{"formula": "beryllium silicate", "sg": "Cmmm, no. 65", "xc": "r²SCAN", "V/N [Å³/atom]": 7.3, "experimental value": "Be2SiO4 (R-3): volume = 8.75 Å³/atom (298 K, diffraction)"}
{"formula": "bismuth monosulfide", "sg": "C2/m, no. 12", "xc": "r2SCAN+rVV10", "V/N [Å³/atom]": 27.4}
{"formula": "NiMn2TiO6", "sg": "R3, no. 146", "xc": "r2SCAN+rVV10", "formation energy [eV atom⁻¹]": -2.27}
{"formula": "Rb2Zn3S4", "sg": "Ibam", "xc": "HSE06", "calculated Eg [eV]": 3.73}
{"formula": "yttrium oxyhydroxide", "sg": "Pca21, no. 29", "xc": "r2SCAN+rVV10", "V/N [Å³/atom]": 10.6}
{"formula": "LaTiAsO", "sg": "P4/nmm, no. 129", "xc": "r²SCAN", "density ρ [g cm⁻³]": 5.88, "decomposition energy (negative if stable) [meV per atom]": 67, "electronic density of states at the Fermi level N(EF) [per eV per atom]": 0.54}
{"formula": "PTeO4F", "sg": "Cc, no. 9", "xc": "r²SCAN", "density ρ [g cm⁻³]": 3.86, "decomposition energy (negative if stable) [meV per atom]": -28, "cohesive energy Ec [eV atom⁻¹]": 4.48}
{"formula": "LaFe3Si2", "sg": "P6/mmm, no. 191", "xc": "r²SCAN", "V/N [Å³/atom]": 15.5}
{"formula": "AgLuTe2", "sg": "P3m1, no. 156", "xc": "HSE06", "calculated Eg [eV]": 1.86}
{"formula": "CsHg2Cl5", "sg": "C2/m, no. 12", "xc": "r2SCAN+rVV10", "density ρ [g cm⁻³]": 5.03, "decomposition energy (negative if stable) [meV per atom]": 4, "cohesive energy Ec [eV atom⁻¹]": 2.36}
{"formula": "LaTaO4", "sg": "Cmc21", "xc": "r²SCAN", "density ρ [g cm⁻³]": 7.76, "decomposition energy (negative if stable) [meV per atom]": -49, "cohesive energy Ec [eV atom⁻¹]": 7.39}
{"formula": "Hf3Co2RuSn3", "sg": "P-62m, no. 189", "xc": "r²SCAN", "V/N [Å³/atom]": 17.8}